[GGA-PBE] ordered Mg0.5Zn0.5O (space group Cmmm), +1.6% biaxial strain parallel to (001): volume = 13.0 Å³/atom
[PET-OMat-S (machine-learned potential)] Al6CoRh5 (space group Cmmm): Voigt–Reuss–Hill shear modulus = 91.01 GPa, VRH Young's modulus = 234.7 GPa, Voigt-Reuss-Hill Poisson ratio ν_VRH = 0.289, longitudinal sound velocity vl (polycrystalline) = 6.318 km/s, polycrystalline shear wave velocity = 3.439 km/s, Debye temperature from elastic wave velocities = 483.0 K
[SevenNet-0 (machine-learned potential)] B20 CoGe (space group P2_13): volume = 12.6 Å³/atom
[MACE-MPA-0 (machine-learned potential)] BFeNi (space group Cm): E_f = -0.25 eV per atom
[r²SCAN] Pb2SnTiO6 (space group I4/m): calculated electronic band gap = 2.81 eV
[GGA-PBEsol] hcp La (space group P63/mmc): volume = 34.5 Å³/atom; vs measured: La (Fm-3m): volume = 37.03 Å³/atom (diffraction)
[PBE+U] Li2Mn3O8Sn (space group Cc): magnetic moment per atom = 0.00 μB/atom
[GGA-PBEsol] MnCoAl2 (space group P4/mmm), -1.2% biaxial strain in the (110) plane: volume = 11.6 Å³/atom